In experiments on C5H5CuN4 (Pca21), the volume is 10.84 Å³/atom (298 K, diffraction).
Q: What does r²SCAN+rVV10 give for C5H5CuN4 (Pca21)?
A: The cell volume per atom is 10.1 Å^3/atom.

Task: estimate the r²SCAN+rVV10 result for barium silver hafnium sulfide (BaAg2HfS4) (I222).
Answer: cell volume per atom 24.6 Å^3/atom

Task: estimate the r2SCAN result for the Sc-In-Ga compound Sc5InGa6 (Immm).
Answer: cell volume per atom 18.9 Å^3/atom

Task: estimate the r2SCAN result for lithium nickel chromium sulfide (Li3NiCr3S8) (R-3m).
Answer: cell volume per atom 16.5 Å^3/atom